DFT results

Task: estimate the PBE+U result for Na3NiO4Pd (Cmcm).
Answer: cell volume per atom 14.0 Å³ per atom

Q: What does GGA-PBEsol give for ordered GaP0.5As0.5 (P3m1)?
A: The cell volume per atom is 21.3 Å³ per atom.

Task: estimate the PW91 result for orthorhombic FeS2.
Answer: cell volume per atom 13.7 Å³ per atom
In the lab, FeS2 (Pnnm) shows a volume of 13.61 Å³/atom (diffraction).

Task: estimate the GFN1-xTB (tight binding) result for ordered AlP0.5As0.5 (P3m1) (+3.6% biaxial strain parallel to (0001)).
Answer: cell volume per atom 22.6 Å³ per atom

Q: What does GGA-PBE give for ordered In0.25Ga0.375Al0.375N (Cm) (ε_[001] = +1%, uniaxial)?
A: The cell volume per atom is 12.4 Å³ per atom.

Q: What does r²SCAN+rVV10 give for AlGaMg3O6 (R3m) (ε_[0001] = +0.5%, uniaxial)?
A: The cell volume per atom is 10.8 Å³ per atom.

Task: estimate the GGA-PBE result for Fe2NiV (R-3m).
Answer: cell volume per atom 11.5 Å³ per atom

Q: What does GGA-PBEsol give for ordered Cd0.25Zn0.75S0.75Se0.25 (R3m) (ε_[0001] = -1%, uniaxial)?
A: The cell volume per atom is 21.2 Å³ per atom.

Q: What does GGA-PBEsol give for B3Ga3Sc (R3m) (remark: doubtful)?
A: The cell volume per atom is 16.3 Å³ per atom.

Task: estimate the GGA-PBE result for γ-CuTi.
Answer: cell volume per atom 14.4 Å³ per atom
When CuTi (P4/nmm) is measured, the volume is 14.22 Å³/atom (diffraction).

Q: What does LDA give for Ir3O8Rh (Cmmm) (+2% biaxial strain parallel to (001))?
A: The cell volume per atom is 10.6 Å³ per atom.

Task: estimate the r²SCAN result for AgInPb2 (P-6m2).
Answer: cell volume per atom 28.2 Å³ per atom

Q: What does GGA-PBEsol give for AlFeO6Sc2 (C2/m)?
A: The cell volume per atom is 10.1 Å³ per atom.

Task: estimate the LDA result for AlIn2GaAs2P2 (Pmm2).
Answer: cell volume per atom 23.5 Å³ per atom

Task: estimate the GGA-PBEsol result for fcc Rh.
Answer: cell volume per atom 13.6 Å³ per atom
Measurements on Rh (Fm-3m) find a volume of 13.75 Å³/atom (diffraction).

Q: What does GGA-PBE give for FeRuSi4 (R-3m)?
A: The cell volume per atom is 14.0 Å³ per atom.